delafossite LuAgO2 / DFT-PBEsol / volume per atom 15 Å³/atom
trigonal Cu2C2N2SeS (P3m1, No. 156) / DFT (r2SCAN) / volume per atom 18 Å³/atom
RuAuNi4Si6 (Pmm2) / SevenNet-l3i5 (machine-learned potential) / volume per atom 13 Å³/atom
tetragonal HfTaMn2 (I41/amd, No. 141) / DFT-PBEsol / volume per atom 14 Å³/atom
SnPbMg2Se2Te2 (P3m1), -1% biaxial strain in the (0001) plane / DFT-PBEsol / volume per atom 30 Å³/atom
trigonal Au3Ag4Cu2In3 (P3m1, No. 156) / hybrid DFT (HSE06) / volume per atom 18 Å³/atom
tetragonal ScPb2TaO6 (P4/mmm, No. 123), at 4 GPa / PET-MAD-S 1.6 (machine-learned potential) / volume per atom 13 Å³/atom
tetragonal Pb3RuFe2O9 (P4/mmm, No. 123) / DFT-PBEsol / volume per atom 12 Å³/atom
tetragonal CaZnSiGeN4 (I-4, No. 82) / DFT-PBEsol / volume per atom 12 Å³/atom
cubic MgNi2Ga (Fm-3m, No. 225) / hybrid DFT (HSE06) / volume per atom 13 Å³/atom
rhombohedral Cd5SSeTe3 (R3m, No. 160) / DFT-PBEsol / volume per atom 31 Å³/atom
trigonal Pt3TeS3Se2 (P3m1, No. 156), -2% biaxial strain in the (0001) plane / r2SCAN+D3(BJ) / volume per atom 20 Å³/atom
trigonal In2Ga2AsSb3 (P3m1, No. 156) / PET-OMat-S (machine-learned potential) / volume per atom 32 Å³/atom
monoclinic Ti2Nb7 (C2/m, No. 12), at 2 GPa / r2SCAN+SOC / volume per atom 18 Å³/atom
NiAs-type BaO (P63/mmc, No. 194), -0.8% biaxial strain in the (11-20) plane / DFT-PBEsol / volume per atom 20 Å³/atom
ScOI (C2/m) / PET-MAD-S 1.6+D3(BJ) (machine-learned potential) / volume per atom 22 Å³/atom
D022 VPt3, +2.4% biaxial strain in the (001) plane / DFT-PBEsol / volume per atom 15 Å³/atom [expt.: unstrained VPt3 (I4/mmm): volume 14.36 Å³/atom (diffraction)]
GeHf2C2Sn (I-4m2) / hybrid DFT (HSE06) / volume per atom 19 Å³/atom
orthorhombic In5N2Sb3 (Imm2, No. 44), -0.8% uniaxial strain along [010] / PET-OMAD-S (machine-learned potential) / volume per atom 23 Å³/atom
L12 FePt3 (Pm-3m, No. 221), +0.8% biaxial strain in the (001) plane / DFT-PBEsol (remark: not the ground state) / volume per atom 14 Å³/atom [expt.: unstrained FePt3 (Pm-3m): volume 14.42 Å³/atom (diffraction)]
hexagonal MgCo6As4 (P-6m2, No. 187) / PET-OMat-S (machine-learned potential) / volume per atom 13 Å³/atom
tetragonal W8Pt (I4/mmm, No. 139), at 12 GPa / DFT (r2SCAN) / volume per atom 15 Å³/atom
orthorhombic TaNb2WTe8 (Imm2, No. 44) / rVV10 / volume per atom 27 Å³/atom
trigonal RbNaRuF6 (P312, No. 149) / SevenNet-0 (machine-learned potential) / volume per atom 19 Å³/atom
orthorhombic Sr4Ni3P (Pmm2, No. 25) / r2SCAN+rVV10 / volume per atom 25 Å³/atom
tetragonal Pb4V3O10 (I4/mmm, No. 139) / SevenNet-0 (machine-learned potential) / volume per atom 13 Å³/atom
orthorhombic MgTiAu4 (Cmmm, No. 65) / DFT (LDA) / volume per atom 16 Å³/atom
triclinic C5H5BrNO4Re (P-1, No. 2), at 2 GPa / HSE06+D3(BJ) / volume per atom 11 Å³/atom [expt.: C5H5BrNO4Re (P-1) at ambient pressure: volume 12.58 Å³/atom (293 K, diffraction)]
rhombohedral Ti6GaN (R-3, No. 148) / DFT (r2SCAN) / volume per atom 15 Å³/atom
trigonal Ta4Sb2AsP (P-3m1, No. 164) / OFR2 / volume per atom 19 Å³/atom
tetragonal Hf5AlRh4 (P4/mmm, No. 123) / DFT (r2SCAN) / volume per atom 17 Å³/atom
CsYCl2Br2 (R3m) / DFT (r2SCAN) / volume per atom 34 Å³/atom